DFT results

## YCoNi4 in Cmmm
PBEsol results
heat of formation: -0.3 eV per atom

## monoclinic SnGe4C in Cm, #8
AM05 results
density of states N(E) averaged over approximately E_F ± 0.4 eV: 0.132 states/eV per atom

## orthorhombic V2WHfO8 in Pmmm, #47
LDA results
average volume per atom: 11 Å3/atom

## Sc3InGaN5 in R3m
LDA results
incompressibility: 223 GPa

## trigonal lithium hexafluorostannate (10-10) in P-31m, #162, thickness t = 17.5 Å
PBE results
surface energy: 0.2 J/m2

## rhombohedral GaInO3 in R32, #155, substitutional nitrogen impurity at the oxygen site (NO) (next to 2 Ga), 1 in every 24 substituted
SevenNet-l3i5+D3(BJ) (machine-learned potential) results
ΔE_sub: 4.4 eV

## rhombohedral BiAgPI (11-20) in R3m, #160, thickness t = 8.1 Å
PBE results
remark: doubtful: it includes the strain energy of another functional's geometry
surface energy: 0.1 J/m2

## trigonal AlGa5N6 in P31m, #157, substitutional carbon impurity at the nitrogen site (CN) (site 3 of 3), 5.56% C-doped
PBE results
length of lattice vector a: 5.551 angstrom
unit-cell edge length c: 5.243 angstrom
doped-site bond distance d_avg, averaged over the 4 nearest neighbours: 1.972 angstrom
ΔV_atom/V_atom: 0.745 %

## monoclinic AlInO3 in Cc, #9
PBEsol results
minimum interatomic distance: 1.758 angstrom

## spinel MnFe2O4 in Fd-3m, #227
PBEsol results
remark: not the ground state
magnetic moment per atom: 1.0 μB per atom
experimental value: saturation moment per atom = 0.643 μB (spinel)

## orthorhombic sodium nitrite in Imm2, #44
PET-MAD-S 1.6 (machine-learned potential) results
average volume per atom: 13 Å3/atom
experimental value: volume = 13.00 Å³/atom (30 K, diffraction)

## AgAlS2 in P3m1, Sc substituting for Al, 1 in 9
r2SCAN+D3(BJ)-ATM results
ΔE_sub: -2.1 eV

## B1 cadmium(II) selenide (001), thickness t = 11.5 Å
PBEsol+D3(BJ) results
remark: doubtful: it includes the strain energy of another functional's geometry
surface energy: 0.6 J/m2

## tetragonal MoGeSi (100) in I4mm, #107, thickness t = 11.4 Å
PBEsol results
mean nearest-neighbor separation: 2.586 angstrom
film thickness (nucleus to nucleus): 9.859 angstrom
minimum interatomic distance: 2.512 angstrom

## orthorhombic In2YN3 (001) in Immm, #71, thickness t = 5.0 Å
SevenNet-l3i5 (machine-learned potential) results
surface energy: 1.8 J/m2

## 3R-molybdenum(IV) selenide in R3m, #160, atomically thin sheet, 3-layer slab
HSE06@PBE results
calculated bandgap: 1.4 eV
experimental value: MoSe2 (3-layer polytype, R3m): optical gap = 1.51 eV (nanostructure, 2 layers, photoluminescence)

## monoclinic Nb3TaAsP3 in Cm, #8, neutral missing phosphorus atom (VP) (site 3 of 3), vs. pure elements, 24 atoms/cell
r2SCAN results
formation enthalpy: 4.5 eV

## rhombohedral GaAlLu2O6 in R3, #146
PBEsol results
incompressibility: 162 GPa

## HfZrN2 in P4/mmm, (110) surface, 11.3 Å film
PW91 results
remark: doubtful: it includes the strain energy of another functional's geometry
surface energy: 1.4 J/m2

## orthorhombic MoGeO4 (010) in Cmmm, #65, thickness t = 6.7 Å
PBE results
remark: not the ground state
mean nearest-neighbor separation: 1.890 angstrom
film thickness (nucleus to nucleus): 6.343 angstrom
minimum interatomic distance: 1.830 angstrom

## SnSi5C6 in P3m1, Al substituting for Si (site 5 of 5), 1 in 15
PBE results
ΔE_sub: 0.8 eV

## rock-salt zinc monoxide (001), thickness t = 12.8 Å
PBEsol results
E_vac − E_CBM: 4.4 eV
experimental value: ZnO (P63mc): electron affinity = 4.3 eV (quoted as conduction band energy)

## tetragonal osmium(IV) oxide in P42/mnm, #136, neutral interstitial boron (B_i), supercell size: 24 atoms, chemical potential limit: O-rich
r2SCAN results
formation enthalpy: 0.9 eV

## cubic NiTaSi in F-43m, #216, neutral missing silicon atom (VSi), 24-atom supercell
revPBE results
density of states N(E) averaged over approximately E_F ± 0.4 eV: 0.461 states/eV per atom

## monoclinic Ta3Ge5Si in C2, #5, neutral missing germanium atom (VGe) (next to 5 Ge and 5 Ta), vs. pure elements, 27 atoms/cell
r2SCAN+D3(BJ) results
remark: doubtful: it includes the strain energy of another functional's geometry
formation enthalpy: 1.5 eV

## hexagonal NaK2Sb in P63mc, #186
r2SCAN results
mass density: 2.377 g/cm^3
mean nearest-neighbor separation: 3.301 angstrom
length of lattice vector a: 5.976 angstrom
unit-cell edge length c: 10.07 angstrom
average nearest-neighbor distance around Na (CN = 9): 3.697 angstrom
average nearest-neighbor distance around K (CN = 9): 3.734 angstrom

## InBiSe3, neutral missing indium atom (VIn) in a sheet, 35-atom supercell
PBEsol results
z_max − z_min of the atomic positions: 6.655 angstrom
mean outward NN displacement Δr around the defect: -0.107 angstrom
displacement d_max of the most displaced host atom: 0.313 angstrom

## rhombohedral SnGeSTe in R3m, #160, substitutional selenium impurity at the tellurium site (SeTe), 1 in every 7 substituted
LAK results
calculated largest E_g near the Fermi energy: 0.665 eV
calculated occupied-unoccupied gap: 0.665 eV

## monoclinic Zn2CdMgO4 in Cm, #8
MACE-MPA-0 (machine-learned potential) results
polycrystalline shear modulus in the Voigt-Reuss-Hill approximation: 30.61 GPa
modulus of elasticity (Hill average): 83.79 GPa

## rhombohedral SnSiGe2 in R3m, #160, substitutional aluminum impurity at the tin site (AlSn), 1 in every 7 substituted
PET-MAD-S 1.6 (machine-learned potential) results
ΔE_sub: -0.3 eV

## hexagonal HfSiC2 in P63mc, #186, neutral interstitial hydrogen (H_i), biaxial ε_∥ = +0.8%, (0001) plane in the ordered lattice's basis, cell size 32 atoms, μ_i at pure-element values
PBE results
remark: doubtful: it includes the strain energy of another functional's geometry
formation enthalpy: 1.0 eV

## rhombohedral AlInCdO4 (11-20) in R3m, #160, thickness t = 5.0 Å
PBEsol results
mean nearest-neighbor separation: 1.939 angstrom
film thickness (nucleus to nucleus): 3.870 angstrom
minimum interatomic distance: 1.767 angstrom